First-principles data

Task: estimate the DFT-r2SCAN result for ordered In0.5Al0.5Sn (space group #123) (remark: doubtful).
Answer: ⟨v_F⟩ 11.11 10⁵ m/s

Q: What does rigid-ion Morse (force field) give for MgZnO2 (space group P4/mmm) (-0.5% uniaxial strain along [110])?
A: The V/N is 9.3 Å³/atom.

Measurements on ScN (Fm-3m) find a highest zone-centre phonon of 340.7 cm⁻¹ (film, spectroscopic ellipsometry).
Q: What does PET-OMat-S (machine-learned potential) give for cubic ScN (remark: without LO-TO splitting)?
A: The highest Γ-point phonon frequency is 278 1/cm.

Q: What does DFT-r2SCAN give for WTi2B6 (space group #166)?
A: The V/N is 8.5 Å³/atom.

Task: estimate the PET-OMAD-S (machine-learned potential) result for GaMo2C (space group #187).
Answer: incompressibility 213 GPa

Task: estimate the optB88-vdW result for TaWTiC3 (space group #156).
Answer: V/N 10.7 Å³/atom

Task: estimate the DFT-r2SCAN result for ordered LiMg0.5Zn0.5As (space group #115).
Answer: ρ_calc 3.828 g/cm^3, ⟨d_NN⟩ 2.604 angstrom, average distance between Mg and its 4 nearest neighbours 2.643 angstrom and average distance between Zn and its 4 nearest neighbours 2.585 angstrom

Q: What does DFT-r2SCAN give for GaBP2 (space group P3m1)?
A: The lattice parameter a is 3.507 angstrom, the unit-cell edge length c is 5.920 angstrom, the ρ_calc is 3.753 g/cm^3, the ⟨d_NN⟩ is 2.082 angstrom, the shortest P nearest-neighbour distance is 1.980 angstrom and the maximum distance from P to its first-shell neighbors is 2.338 angstrom.

Q: What does DFT-r2SCAN give for PbCdSnTe3 (space group Imm2)?
A: The lowest Γ-point phonon frequency excluding acoustic modes (imaginary reported as negative) is -43.04 1/cm.

Task: estimate the DFT-PBEsol result for Al2InP3 (space group #119) (+2% biaxial strain in the (001) plane, other dimensions held).
Answer: strain energy per atom 9.374 meV/atom and mean in-plane stress σ_∥ (positive = tensile) 3.291 GPa

Task: estimate the rMS-RPBEl result for BiLaBa2O6 (space group #225).
Answer: V/N 17.7 Å³/atom

Q: What does HSE12 give for Cd2AgBO4 (space group #121)?
A: The calculated minimum vertical band gap is 2.627 eV.